Q: What does GW (G0W0@PBE) give for fluorite-type silica (space group #225)?
A: The calculated smallest direct gap is 3.437 eV.
Experimentally, SiO2 (P42/mnm) has an optical gap of 8.75 eV (single crystal, 290 K, optical absorption threshold).

Task: estimate the HSE06@PBE result for InGa2AlO6 (space group #146).
Answer: calculated smallest direct gap 4.396 eV

Q: What does DFT (LDA) give for rock-salt lead telluride (space group #225)?
A: The calculated smallest direct gap is 0.563 eV.
Experiment gives it a smallest direct gap of 0.32 eV (rocksalt, 300 K).

Q: What does DFT-PBE give for baddeleyite-type TaNO ((010) biaxial strain, ε∥ = +1.6%, ε⊥ = 0)?
A: The calculated smallest direct gap is 2.180 eV.
As measured, unstrained TaNO (P21/c) has a smallest direct gap of 2.67 eV (powder, optical).

Q: What does DFT (LDA) give for cadmium sulphide (space group #186)?
A: The calculated smallest direct gap is 0.870 eV.
In the lab, CdS (cubic, F-43m) shows a band gap of 2.41 eV.

Task: estimate the optB88-vdW result for Hf3ZrO8 (space group Amm2) (-2% uniaxial strain along [001]).
Answer: calculated smallest direct gap 4.330 eV

Q: What does WC give for ScYAl2N4 (space group #6) (at the lattice parameters of ScInAl2N4)?
A: The calculated smallest direct gap is 2.688 eV.

Q: What does HSE06@PBE give for LiBiO2 (space group #141)?
A: The calculated smallest direct gap is 1.083 eV.

Task: estimate the HSE06@PBE result for SnGe3Se4 (space group #6) (+0.75% isotropic strain within the (001) plane).
Answer: calculated smallest direct gap 1.198 eV

Task: estimate the DFT-PBEsol result for BaSrTi2O6 (space group P4/mmm) (-1.5% uniaxial strain along [001]).
Answer: calculated smallest direct gap 1.994 eV
Experimentally, BaSrTi2O6 (alloy, Pm-3m) has a smallest direct gap of 3.96 eV (film, optical transmittance).

Task: estimate the HSE06@PBE result for wurtzite silicon carbide (shear strain of +0.75% between the [1-100] and [0001] directions).
Answer: calculated smallest direct gap 5.071 eV
Measurements on unstrained SiC (cubic, F-43m) find a smallest direct gap of 6.0 eV (300 K).

Q: What does vdW-DF-C09 give for CdHgZn2Te4 (space group #160) (+0.75% isotropic strain within the (0001) plane)?
A: The calculated smallest direct gap is 0.390 eV.

Task: estimate the PBE+D3(BJ) result for a two-dimensional crystal of germanium diselenide (+3.2% in-plane biaxial strain) (remark: doubtful: the gap is so narrow that the bands may be crossed or inverted).
Answer: calculated smallest direct gap 0.468 eV

Q: What does PBE+D3(BJ) give for β-magnesium pyrophosphate (space group #12) ((001) biaxial strain, ε∥ = +1.6%, ε⊥ = 0)?
A: The calculated smallest direct gap is 5.494 eV.

Task: estimate the DFT-HSE06 result for KLiTe2 (space group #194).
Answer: calculated smallest direct gap 0.800 eV

Task: estimate the DFT-PBEsol result for lithium zinc niobate (space group #91) (ε_[001] = +0.8%, uniaxial).
Answer: calculated smallest direct gap 2.982 eV